Computed values

r2SCAN+rVV10 gives (CH7N4)(C3H2O5N5) in P-1 a net spin moment of 0.00 μB per atom. HSE06+D3 predicts that SrPbO₂ in P2₁/m (temperature: 300) has a c-axis κl at T = 300 K obtained by solving the BTE at the HSE06 level of 1.65 W/m·K. r²SCAN gives Zr₃S in P4₂/n a formation energy of -0.90 eV/atom. r²SCAN predicts that TbIrSn in P6̄2m has a ρ of 12.31 g/cc, a ΔE vs. competing phases of -69 meV per atom and a density of states at the Fermi energy of 0.76 per eV per atom. G0W0 with spin-orbit coupling gives BiScSe₃ in P2₁/m a theoretical E_gap of 1.22 eV. r2SCAN+rVV10 gives rocksalt lead(II) selenide in Fm3̄m a cell volume per atom of 29.0 Å³/atom. When it is measured, the volume is 28.67 Å³/atom (298 K, diffraction). r2SCAN+rVV10 gives Y2Rh2Zn in Immm a theoretical E_gap of 0.00 eV. r2SCAN with spin-orbit coupling predicts that Al₂BiAs in I4̄2d has an overall uniaxial spin fraction at the valence band maximum in r²SCAN of 50 %, a r²SCAN spin-splitting energy ΔE at the CBM of 0.000 meV, a linear-in-k spin-splitting parameter of the conduction band edge from r²SCAN of 0.01 eV Å, a proportion of Rashba-type spin texture at the CB edge calculated with r²SCAN of 0.00 % and a r2SCAN VBM valley splitting of 0.000 meV. HSE06 predicts that LaZrSbO₆ in P312 has a cell volume per atom of 14.4 Å³/atom. HSE06 predicts that CsTe₄ in P2₁/c has a theoretical minimum vertical gap between the valence and conduction bands of 0.90 eV and a theoretical band gap in the presence of spin-orbit coupling of 0.77 eV. r²SCAN predicts that the (131) surface of Cr2B3 in Cmcm has a specific surface energy of 2.35 J/m2. r2SCAN+rVV10 gives BiSbTe in Pnma an elongation of the equilibrium morphology of 1.21, a flatness of the equilibrium crystal habit of 1.3, a proportion of the equilibrium particle surface occupied by the dominant facet type of 39 %, an average surface energy of the equilibrium crystal shape of 0.437 J/m2, an energy of formation of a 5 nm nanocrystal of 0.028 eV/atom and a Wulff crystal sphericity of 0.92. r²SCAN gives the point defect Hᵢ in Ti₃SiN in Cmcm a binding energy for single-H insertion of 0.52 eV, a ΔV_rel(H_i) of 1.4 Å³ and a change in total magnetic moment of the cell on adding one H atom of 0.00 μ_B. r2SCAN+rVV10 gives Na₄HfSe₄ in P4₂/nmc a formation energy of -1.36 eV/atom. rev-vdW-DF2 gives rhombohedral bismuth(III) telluride in R3̄m a net spin moment of 0.00 μB per atom. r²SCAN predicts that the (112) surface of Fe5Ni3 in P4/mmm (remark: on (112), O next to Fe, H to Fe and Ni) has an energy barrier for dissociating gaseous H₂O on the surface (r²SCAN) of 0.10 eV, a dissociation barrier of adsorbed H₂O (r2SCAN) of 0.70 eV and an ETS(H₂O dissociation, r²SCAN) of 0.1 eV. RPBE predicts that Sc₃SiSe₂ in Immm (remark: +0.43 eV on another face) has a H adsorption energy minus NH₂ adsorption energy (RPBE) of 0.14 eV. r²SCAN predicts that the point defect Hᵢ in Ti₃AlC₄ in Pm3̄m has a binding energy for single-H insertion of -0.11 eV, a ΔV_rel(H_i) of 2.6 Å³ and a change in total magnetic moment of the cell on adding one H atom of 0.00 μ_B. r2SCAN+U gives La₃Cu₂₈NbO₄₈ in P1 a net spin moment of 0.03 μB per atom. r2SCAN+rVV10 gives ThBe₂ in P6/mmm a net spin moment of 0.00 μB per atom. r²SCAN gives ZrSe in P4/nmm a surface energy of the most stable facet and termination of 0.14 J/m2 and a work function of the most stable termination of the lowest-energy surface of 3.52 eV. r2SCAN+rVV10 gives a (210)-oriented La₅Ge₂C₂ surface in Pbam a specific surface energy of 1.01 J/m2. r²SCAN gives a (010)-oriented surface of strontium molybdate(IV) (SrMoO₃) in Pnma a hydrogen adsorption energy calculated with the r²SCAN functional of -0.25 eV, an E_ads of CH₃ (r2SCAN) of 0.17 eV and an E_ads(H) − E_ads(CH₃) (r²SCAN) of -0.42 eV. HSE06 with spin-orbit coupling where it matters predicts that β-bismuth tetratitanate has an average electron effective mass of 1.10 mₑ.